Simulation summary

At the r2SCAN level, Sc₆CP₂ [P2₁/c] shows a bulk modulus of 86 GPa.

According to r2SCAN, HfTaNi6 [P-6m2] has a bulk modulus of 223 GPa.

According to r2SCAN, Zr₄NbC₅ [C2/m] has a bulk modulus of 246 GPa.

At the r²SCAN+U level, LiHgVO4 [P-421m] shows a bulk modulus of 63 GPa.

According to r2SCAN, L21 GdCu₂In has a bulk modulus of 92 GPa.

At the r2SCAN level, CaTcO₃ [Pnma] shows a bulk modulus of 190 GPa.

At the r²SCAN+rVV10 level, La₄Ti₃O₁₂ [R-3] shows a bulk modulus of 171 GPa.

At the r2SCAN level, Tc₃Fe₁₃ [Amm2] shows a bulk modulus of 196 GPa.

According to r2SCAN, molybdenum monophosphide [P-6m2] has a bulk modulus of 230 GPa. When it is measured, the bulk modulus is 213 GPa (WC-type hexagonal, powder, 300 K, high-pressure synchrotron XRD).

According to r²SCAN+rVV10, Y₄AsTe₃ [Cmmm] has a bulk modulus of 69 GPa.

According to r2SCAN, FeZrSbO₆ [P312] has a bulk modulus of 206 GPa.

At the r²SCAN+rVV10 level, Ge₈Se₇S [P-1] shows a bulk modulus of 29 GPa.

According to r²SCAN+rVV10, NdYCl₃ [C2/m] has a bulk modulus of 33 GPa.

According to r2SCAN, NiPtSi₂ [Pmc2₁] has a bulk modulus of 187 GPa.

According to r²SCAN+rVV10, SrPd2Sn4 [Cmcm] has a bulk modulus of 73 GPa.

According to r2SCAN, BaAg₂Zn₃ [P6/mmm] has a bulk modulus of 58 GPa.